Computed values

According to r2SCAN meta-GGA, Pd5PtSnSi2 (Pm) has a magnetic moment per atom of 0.0 μB/atom. At the r2SCAN meta-GGA level, Bi2GeO5 (Cmc21) shows a volume per atom of 15 Å³ per atom. As measured, Bi2GeO5 (Cmc21) has a volume of 14.46 Å³/atom (diffraction).